Compound  Symmetry  Case  Method  Remark  Result  lab value
Th2Ge  I4/mcm  -  PBEsol  -  formation energy -0.60 eV per atom  -
CoNi₃Si₄ (cobalt nickel silicide)  R3  -3% isotropic strain within the (0001) plane  PET-OMAD-S (machine-learned potential)  -  volume 10.6 Å³ per atom  -
ScInO₃ (scandium indium oxide)  C2/m  -  MACE-MPA-0 (machine-learned potential)  -  formation energy -2.65 eV per atom  -
Al₃GaMgO₈Zn  R3m  -1.6% isotropic strain within the (0001) plane  PBEsol  -  lattice constant a 5.661 Å; lattice constant c 14.39 Å; density 4.596 g/cm³; mean distance to the nearest neighbour 1.916 Å; shortest distance from O to its first shell of neighbours 1.903 Å; longest distance from O to its first shell of neighbours 1.983 Å  -
ZrWN₂ (zirconium tungsten nitride)  P6̄  -0.5% isotropic strain within the (101̄0) plane  PBE  -  volume 11.8 Å³ per atom  -
Ga₂AlN₃ (gallium aluminum nitride)  Cm  -3% isotropic strain within the (100) plane  PBE  -  hole mass (harmonic mean over directions) 0.548 m_e; energy relative to the unstrained cell 23.11 meV/atom; mean in-plane stress, positive in tension -11.06 GPa  -
GeLaPt₂Sn  Pmm2  -  LDA  doubtful: it includes the strain energy of another functional's geometry  formation energy -0.92 eV per atom  -
NbMo₃Te₈ (niobium molybdenum telluride)  P6̄m2  -  PET-MAD-S 1.6 (machine-learned potential)  doubtful: it includes the strain energy of another functional's geometry  formation energy -0.36 eV per atom  -
InAlO₃ (indium aluminum oxide)  R32  +1% isotropic strain within the (0001) plane  HSE06@PBE  -  theoretical smallest direct gap 4.352 eV  -
VWSe₄ (vanadium tungsten selenide)  -  ultrathin sheet, cell parameters taken from MoWSe₄  PBEsol  -  theoretical band gap 0.00 eV  -
CsPbBr₃ (cesium lead tribromide)  I4/mcm  -  PBE  -  lattice constant a 8.325 Å; lattice constant c 12.15 Å; density 4.574 g/cm³; mean distance to the nearest neighbour 3.178 Å  CsPbBr3 (orthorhombic, Pnma): density = 4.87 g/cm³ (300 K)
TiP-type zirconium monoarsenide  -  initial structure: P63/mmc  PBEsol  -  theoretical band gap 0.00 eV  band gap = 0 eV (metallic, no gap)